formula	symmetry	case	theory	remark	result	measured
Sc2Al2C2Sn	R3m	-	SevenNet-0 (machine-learned potential)	-	VRH shear modulus G 21.88 GPa; VRH-averaged elastic modulus E 60.41 GPa; C11 117.4 GPa; C12 94.28 GPa; C13 42.79 GPa; C33 164.3 GPa	-
CdHg₂STe₂	P3m1	-	LDA	-	VRH shear modulus G 14.19 GPa; VRH-averaged elastic modulus E 38.86 GPa; C11 72.91 GPa; C12 39.06 GPa; C13 35.24 GPa; C33 81.21 GPa	-
Pt	Fm-3m	-	PBE	-	VRH shear modulus G 54.78 GPa; VRH-averaged elastic modulus E 153.1 GPa; Poisson's ratio (Voigt–Reuss–Hill average) 0.398; polycrystalline P-wave velocity 3.943 km s⁻¹; transverse acoustic velocity vT in polycrystalline form 1.625 km s⁻¹; ΘD (elastic) 219.0 K	shear modulus 64.1 GPa, Young's modulus 170 GPa (fcc), Poisson's ratio 0.38 (fcc, commercial purity), longitudinal speed of sound 3.96 km/s (298 K), transverse speed of sound 1730 m/s (293 K), Debye temperature 230 K (fcc)
SnBi2Sb2Te7	P-3m1	-	PBE+D3(BJ)	-	VRH shear modulus G 26.35 GPa; VRH-averaged elastic modulus E 65.16 GPa; C11 80.39 GPa; C12 18.20 GPa; C13 29.83 GPa; C33 56.16 GPa	-
InGa₄As₂Sb₃	I4̄m2	-	PBEsol	doubtful	VRH shear modulus G 28.38 GPa; VRH-averaged elastic modulus E 72.57 GPa; C11 93.22 GPa; C12 30.01 GPa; C13 40.40 GPa; C33 83.58 GPa	-
Cs₂SeBrF₆	Fm3̄m	-	PET-MAD-S 1.6 (machine-learned potential)	-	VRH shear modulus G 3.81 GPa; VRH-averaged elastic modulus E 10.64 GPa; C11 29.38 GPa; C12 11.08 GPa; C44 1.92 GPa; Poisson's ratio (Voigt–Reuss–Hill average) 0.397	-
ordered InSb₀.₂₅P₀.₇₅	P4̄3m	-	GFN1-xTB (tight binding)	-	VRH shear modulus G 15.62 GPa; VRH-averaged elastic modulus E 43.25 GPa; C11 78.92 GPa; C12 54.04 GPa; C44 18.19 GPa; Poisson's ratio (Voigt–Reuss–Hill average) 0.384	-
Sr₂CuTl₂O₆	Cmce	-	MACE-MPA-0 (machine-learned potential)	-	VRH shear modulus G 38.84 GPa; VRH-averaged elastic modulus E 98.58 GPa	-
Pb4C3Ge	P-4m2	-	PET-OMAD-S (machine-learned potential)	-	VRH shear modulus G 30.35 GPa; VRH-averaged elastic modulus E 79.47 GPa; C11 111.7 GPa; C12 43.52 GPa; C13 55.38 GPa; C33 93.12 GPa	-
MgNi4S6	R-3	-	PET-OMat-S (machine-learned potential)	-	VRH shear modulus G 29.76 GPa; VRH-averaged elastic modulus E 81.56 GPa; C11 150.7 GPa; C12 81.69 GPa; C13 79.35 GPa; C33 160.8 GPa	-
Hg₃SSe₂	I4̄m2	lattice parameters set to Cd₃SSe₂ values	PBE	-	VRH shear modulus G 12.92 GPa; VRH-averaged elastic modulus E 35.84 GPa; C11 76.38 GPa; C12 34.71 GPa; C13 48.51 GPa; C33 61.72 GPa	-
Ti₃Ni₃GeSi₂	P6̄	-	MACE-MPA-0 (machine-learned potential)	-	VRH shear modulus G 78.96 GPa; VRH-averaged elastic modulus E 204.6 GPa; C11 238.5 GPa; C12 105.1 GPa; C13 142.2 GPa; C33 257.1 GPa	-
Sc₂GeSiO₇	Cm	-	MACE-MPA-0 (machine-learned potential)	-	VRH shear modulus G 59.84 GPa; VRH-averaged elastic modulus E 158.2 GPa; Poisson's ratio (Voigt–Reuss–Hill average) 0.322; polycrystalline P-wave velocity 7.851 km s⁻¹; transverse acoustic velocity vT in polycrystalline form 4.022 km s⁻¹; ΘD (elastic) 580.3 K	-
LuTaO₄	Pc	-	MACE-MPA-0 (machine-learned potential)	-	VRH shear modulus G 63.26 GPa; VRH-averaged elastic modulus E 166.2 GPa; Poisson's ratio (Voigt–Reuss–Hill average) 0.314; polycrystalline P-wave velocity 4.973 km s⁻¹; transverse acoustic velocity vT in polycrystalline form 2.590 km s⁻¹; ΘD (elastic) 373.6 K	-
Cd₂ZnS₃	P3m1	-	LDA	-	VRH shear modulus G 21.94 GPa; VRH-averaged elastic modulus E 59.51 GPa; C11 100.4 GPa; C12 51.00 GPa; C13 49.38 GPa	-
ordered AlP₀.₅As₀.₅	R3m	-	MACE-MPA-0 (machine-learned potential)	-	VRH shear modulus G 39.02 GPa; VRH-averaged elastic modulus E 102.4 GPa; C11 152.1 GPa; C12 64.47 GPa; C13 55.80 GPa; C33 162.3 GPa	-
Ba₂SnPbO₆	P4/mmm	-	SevenNet-l3i5 (machine-learned potential)	-	VRH shear modulus G 71.58 GPa; VRH-averaged elastic modulus E 178.0 GPa; Poisson's ratio (Voigt–Reuss–Hill average) 0.244; polycrystalline P-wave velocity 5.343 km s⁻¹; transverse acoustic velocity vT in polycrystalline form 3.111 km s⁻¹; ΘD (elastic) 410.9 K	-
ordered GaP₀.₂Sb₀.₈	R3m	-	PET-OMat-S (machine-learned potential)	-	VRH shear modulus G 29.48 GPa; VRH-averaged elastic modulus E 73.37 GPa; C11 90.91 GPa; C12 28.75 GPa; C13 22.43 GPa; C33 101.5 GPa	-
WMoN2	Cc	-	MACE-MPA-0 (machine-learned potential)	doubtful	VRH shear modulus G 223.2 GPa; VRH-averaged elastic modulus E 574.4 GPa; Poisson's ratio (Voigt–Reuss–Hill average) 0.286; polycrystalline P-wave velocity 7.614 km s⁻¹; transverse acoustic velocity vT in polycrystalline form 4.165 km s⁻¹; ΘD (elastic) 643.3 K	-
HfTa₂NbN₄	Cmmm	-	PET-MAD-S 1.6 (machine-learned potential)	-	VRH shear modulus G 89.87 GPa; VRH-averaged elastic modulus E 241.8 GPa; Poisson's ratio (Voigt–Reuss–Hill average) 0.345; polycrystalline P-wave velocity 5.383 km s⁻¹; transverse acoustic velocity vT in polycrystalline form 2.617 km s⁻¹; ΘD (elastic) 394.8 K	-
B3 MgSe	-	-	PET-MAD-S 1.6 (machine-learned potential)	-	VRH shear modulus G 17.41 GPa; VRH-averaged elastic modulus E 46.50 GPa; C11 60.29 GPa; C12 40.41 GPa; C44 25.34 GPa	-
GeZr₂O₆	C222	-	rigid-ion Morse (force field)	-	VRH shear modulus G 7.88 GPa; VRH-averaged elastic modulus E 22.94 GPa; Poisson's ratio (Voigt–Reuss–Hill average) 0.456; polycrystalline P-wave velocity 5.968 km s⁻¹; transverse acoustic velocity vT in polycrystalline form 1.702 km s⁻¹; ΘD (elastic) 200.8 K	-
InAlPSb	P3m1	lattice parameters set to InAlAsSb values	PET-OMat-S (machine-learned potential)	-	VRH shear modulus G 26.99 GPa; VRH-averaged elastic modulus E 66.12 GPa; C11 78.29 GPa; C12 24.40 GPa; C13 15.26 GPa; C33 94.10 GPa	-
TiNb₂N₃	I4/mmm	-	MACE-MPA-0 (machine-learned potential)	-	VRH shear modulus G 111.8 GPa; VRH-averaged elastic modulus E 296.5 GPa; C11 418.1 GPa; C12 287.6 GPa; C13 162.7 GPa; C33 502.2 GPa	-